Calculated properties

DFT-HSE06 run on Ba4PoTe3 in Pm-3m finished: energy of formation = -1.99 eV per atom
SOGGA run on lithium niobite (LiNbO2) finished: volume = 9.3 Å³ per atom [experimental value: volume 9.66 Å³/atom (diffraction)]
DFT-PBEsol run on K2Rb2SSe in P4mm finished: energy of formation = -0.96 eV per atom
optPBE-vdW run on AlB2-type zirconium diboride, +4.5% [0001]/[1-100] shear strain finished: calculated band gap = 0.00 eV